DFT results

formula & symmetry & system & theory & volume [Å³/atom] & expt. \\
\hline
WN2 & P63/mmc & +1.2% uniaxial strain along [0001] & PET-OMat-S (machine-learned potential) & 9.8 & unstrained WN2 (R-3m): volume 13.18 Å³/atom (diffraction) \\